Simulation summary

* MgPb2Zn5Te8 [P3m1, no. 156]: GGA-PBEsol (remark: doubtful: it includes the strain energy of another functional's geometry) formation energy -0.34 eV/atom
* CsCuI3 [P63/mmc]: r2SCAN meta-GGA density of states within about 0.2 eV of the Fermi level 0.719 states/eV per atom
* BST 50/50 (BaSrTi2O6) [Fm-3m, no. 225], +2% equibiaxial strain in (111): PET-MAD-S 1.6 (machine-learned potential) volume 12.7 Å³/atom
* ordered W0.75Mo0.25Se2 [Pmm2, no. 25]: PBE+D3(BJ) volume 19.8 Å³/atom
* 3C-metallic silver: GGA-PBE (remark: doubtful) bulk modulus 93 GPa [experiment: bulk modulus 103 GPa (isotropic)]
* PbHg2Zn2S5 [Imm2, no. 44]: GGA-PBE calculated band gap 1.10 eV
* CoPt7Ni6 [C2/m, no. 12]: DFT-LDA density of states within about 0.4 eV of the Fermi level 1.509 states/eV per atom, spin polarisation near the Fermi level -25.68 %, largest spin moment on one atom 1.761 μB
* TlAg3Se2 [C2/m, no. 12], -0.8% equibiaxial strain in (001): HSE06@PBE calculated band gap 1.01 eV
* MnCoTiO4 [Cmcm]: PBE+U formation energy -2.38 eV/atom
* TiV2 [Fd-3m], -1.5% uniaxial strain along [111]: MEAM (force field) volume 14.9 Å³/atom
* zinc-blende gallium(III) antimonide: DFT-LDA Vickers hardness (empirical estimate) 5.215 GPa, longitudinal speed of sound in a polycrystal 4.218 km/s, transverse speed of sound in a polycrystal 2.457 km/s, elastic Debye temperature 267.9 K [experiment: microindentation hardness 4.48 GPa, longitudinal speed of sound 4.3 km/s, transverse speed of sound 2.52 km/s, Debye temperature 266 K (zincblende, 300 K)]
* luberoite (Pt5Se4), -3% equibiaxial strain in (001): r2SCAN meta-GGA volume 18.2 Å³/atom [experiment: unstrained Pt5Se4 (P21/c): volume 18.35 Å³/atom (diffraction)]
* SrPbNb2O6 [I-42m, no. 121]: r2SCAN meta-GGA density 7.241 g/cm³, mean distance to the nearest neighbour 2.166 Å, lattice constant a 5.704 Å, lattice constant c 8.129 Å, mean distance from the Nb site to its 6 nearest neighbours 2.030 Å
* BaPbZr2O6 [Pmm2], +1.5% uniaxial strain along [001]: vdW-DF (remark: doubtful) electron effective mass 0.69 m_e
* Cd6Se5Te [Cm, no. 8], +2.25% (010) biaxial strain, out-of-plane dimension fixed: MACE-MPA-0 (machine-learned potential) energy relative to the unstrained cell 8.220 meV/atom, mean in-plane stress, positive in tension 1.791 GPa
* Na2CaNI [P4/mmm]: PET-OMat-S (machine-learned potential) (remark: without LO-TO splitting) highest zone-center phonon 320 cm-1
* Ba2SbNbTe6 [P-3m1]: GGA-PBEsol volume 33.4 Å³/atom
* Zr2GeSiO8 [I-4m2, no. 119]: GGA-PBE density 4.883 g/cm³, mean distance to the nearest neighbour 1.777 Å, lattice constant a 6.730 Å, lattice constant c 6.174 Å, mean distance from the Ge site to its 4 nearest neighbours 1.755 Å
* Al2AsN [P4/mmm], -3% uniaxial strain along [100]: PBE+D3(BJ) lowest optical phonon at the zone centre (negative if imaginary) -325.8 cm⁻¹
* PtCu5Al2 [R-3m, no. 166]: r2SCAN meta-GGA volume 12.6 Å³/atom
* rutile titanium(IV) oxide: HSEsol calculated smallest direct gap 3.276 eV [experiment: smallest direct gap 3.2 eV (rutile)]
* HfVTi2O8 [P422, no. 89]: GGA-PBE formation energy -2.82 eV/atom
* ordered Sn0.2Si0.8C [Cm, no. 8]: PET-OMAD-S (machine-learned potential) lowest optical phonon at the zone centre (negative if imaginary) 151.2 cm⁻¹
* LaAs [P63/mmc], started as wurtzite: MACE-MPA-0 (machine-learned potential) volume 35.4 Å³/atom [experiment: LaAs (Fm-3m): volume 29.09 Å³/atom (diffraction)]
* CoAuNi2Si4 [Pm, no. 6], -3% equibiaxial strain in (001): PET-OMAD-S (machine-learned potential) energy relative to the unstrained cell 19.83 meV/atom, mean in-plane stress, positive in tension -8.573 GPa
* NiCu2Al [P2/m, no. 10]: optB86b-vdW density of states within about 0.2 eV of the Fermi level 0.440 states/eV per atom, mean Fermi velocity 5.443 10⁵ m/s
* In3BP4 [P-43m, no. 215]: GGA-PBEsol formation energy -0.06 eV/atom
* Hf2HgN2 [P4mm, no. 99], at the lattice parameters of Ti2HgN2: GGA-PBE density of states within about 0.2 eV of the Fermi level 0.306 states/eV per atom
* B3PAsSb [P3m1]: PET-OMAD-S (machine-learned potential) (remark: without LO-TO splitting) highest zone-center phonon 742 cm-1
* ordered Hf0.75Ti0.25O2 [P-43m, no. 215]: r2SCAN meta-GGA density 9.181 g/cm³, mean distance to the nearest neighbour 1.994 Å, lattice constant a 5.048 Å, mean distance from the Ti site to its 4 nearest neighbours 1.857 Å
* Co2Cu [P-3m1, no. 164]: GGA-PBE calculated band gap 0.00 eV
* Fe3Co2Cu7 [P-4m2, no. 115]: EAM (force field) volume 11.8 Å³/atom